With PET-OMat-S (machine-learned potential), we obtain for CsRbNiO2 (cesium rubidium nickel oxide) (#63) a volume of 25.5 Å^3/atom.
Calculations on Ru2Rh (P-6m2) with HSE06 hybrid DFT yield a volume of 13.3 Å^3/atom.
With SevenNet-l3i5 (machine-learned potential), we obtain for Cu2GeS2Te (#44) (+2% uniaxial strain along [010]) a volume of 21.6 Å^3/atom.
Calculations on Sc3AuGa3Si2 (scandium gold gallium silicide) (#189) with r2SCAN-L yield a volume of 17.4 Å^3/atom.
With PET-OMat-S (machine-learned potential), we obtain for infinite-layer CaCuO2 (-0.8% biaxial strain in the (110) plane) a volume of 11.9 Å^3/atom.
Calculations on the Hf-Pt-Zn compound HfPtZn (#63) with rMS-RPBEl yield a volume of 16.9 Å^3/atom.
Calculations on SiGe3 (#122) with DFT (PBEsol) yield a volume of 22.0 Å^3/atom.
Calculations on the Ti-Mo compound TiMo3 (#123) with r2SCAN meta-GGA yield a volume of 15.6 Å^3/atom.
Calculations on the Ta-Pt compound Ta5Pt (#12) (-0.75% biaxial strain in the (100) plane) with r2SCAN meta-GGA yield a volume of 17.3 Å^3/atom.
With r2SCAN+rVV10, we obtain for Ti2AlN (titanium aluminum nitride) (#160) a volume of 13.0 Å^3/atom.
Calculations on hexagonal NbB2 (-1.6% biaxial strain in the (10-10) plane) with PBEsol+SOC yield a volume of 8.9 Å^3/atom.
With r2SCAN meta-GGA, we obtain for Ga2Al5P4Sb3 (#160) a volume of 24.0 Å^3/atom.
Calculations on GeS2 (I-42d) (+1.5% biaxial strain in the (001) plane) with HSE06 hybrid DFT yield a volume of 25.0 Å^3/atom. When unstrained GeS2 (I-42d) is measured, the volume is 22.88 Å³/atom (diffraction).
With PBEsol+D3(BJ)+SOC, we obtain for BaMgPH (#186) (-2% biaxial strain in the (0001) plane) a volume of 21.0 Å^3/atom.
Calculations on stannite Cu2CdGeSe4 with BEEF-vdW yield a volume of 24.6 Å^3/atom.
Calculations on KMgPCl6 (#149) (+2.4% biaxial strain in the (10-10) plane) with vdW-DF3-opt1 yield a volume of 26.8 Å^3/atom.
With PET-OMat-S (machine-learned potential), we obtain for Sn5S2Te3 (#8) a volume of 29.9 Å^3/atom.
Calculations on CdSiBr6 (#148) with HSE06 hybrid DFT yield a volume of 27.6 Å^3/atom.
Calculations on Ga4PAsSb2 (#115) with r2SCAN meta-GGA yield a volume of 25.0 Å^3/atom.
With DFT (PBEsol), we obtain for Li2Mg2AsP (P-4m2) (1 + 1 superlattice) a volume of 18.5 Å^3/atom.
With r2SCAN+D3(BJ)-ATM, we obtain for K2OsO2BrCl3 (#42) a volume of 23.8 Å^3/atom.
Calculations on the Ti-V compound TiV (#221) with r2SCAN meta-GGA (remark: not the ground state; doubtful) yield a volume of 15.2 Å^3/atom.
Calculations on ZrTi2GeO8 (#65) with DFT (PBEsol) yield a volume of 10.7 Å^3/atom.
With DFT-LDA, we obtain for CdAlGaSe3Te (#1) (+3% biaxial strain in the (100) plane) a volume of 27.1 Å^3/atom.